First-principles data

1. MgLa$_2$TiO$_6$ (No. 14), -1.6% uniaxial deformation along [100]: LDA theoretical band-gap energy 3.37 eV
2. K2NiF4-type distrontium titanate: HSE06 theoretical min. direct gap 3.627 eV
3. rock-salt zinc monoxide, -2% equibiaxial strain in (110): HSE06@PBE theoretical min. direct gap 3.396 eV; vs observed: unstrained ZnO (P63mc): band gap 3.37 eV (300 K)
4. ScCuS$_2$ (No. 156), under 1.5 GPa: PBE a 3.734 Å, length of lattice vector c 5.990 Å, mass density 3.963 g/cm3, mean NN distance 2.346 Å, shortest Cu–X distance (X in the first shell) 2.265 Å, maximum first-shell Cu–neighbour separation r$_{max}$ 2.310 Å; vs observed: ScCuS2 (P3m1) at ambient pressure: a = 3.733, c = 6.098 Å (diffraction)
5. Zn$_2$NiO$_3$ (No. 164), -1% equibiaxial strain in (0001): PBE theoretical band-gap energy 0.61 eV
6. ZnS (zinc monosulfide), freestanding sheet: PBE average in-plane Young's modulus of the sheet 44.41 N/m
7. SnIn$_2$S$_2$Te$_2$ (No. 119), at the lattice parameters of SnBi$_2$S$_2$Te$_2$: PBE mean NN distance 2.841 Å, mean In-site bond distance (CN = 6) 2.994 Å
8. ordered Sc$_{0.5}$In$_{0.5}$N (No. 12): PBEsol lowest optical-branch frequency at the BZ center (negative for an imaginary mode) 115.1 cm-1
9. Co2HfWO8 (Amm2): PBE (remark: not the ground state) magnetic moment 0.67 μ_B/atom
10. InLiSe (No. 123): MACE-MPA-0 (machine-learned potential) V/N 26.3 Å3/atom
11. Mg$_3$Be$_3$Zn$_2$S$_8$ (No. 12), under 8 GPa: WC theoretical band-gap energy 0.94 eV
12. ScYAl$_2$O$_6$ (No. 164), +1.6% equibiaxial strain in (11$\bar{2}$0): LDA reciprocal of the direction-averaged inverse hole effective mass 1.169 m₀
13. ScPb$_2$TaSe$_6$ (No. 225): PBEsol formation energy per atom -0.56 eV per atom
14. B$_3$PSb$_2$ (No. 156), +2% equibiaxial strain in (0001): HSE06+D3(BJ) theoretical min. direct gap 1.357 eV
15. SrLaGaO$_4$ (strontium lanthanum gallate) (No. 107), -1% equibiaxial strain in (100): PBEsol ε$_s$ 29.7; vs observed: unstrained SrLaGaO4 (tetragonal): static permittivity 22 (microwave frequencies)
16. cubic perovskite SrNbO$_3$, +2.4% equibiaxial strain in (001): SCAN (remark: doubtful: the k-mesh, or the interpolation on it, may be too coarse) D(E$_F$) 0.263 states/eV per atom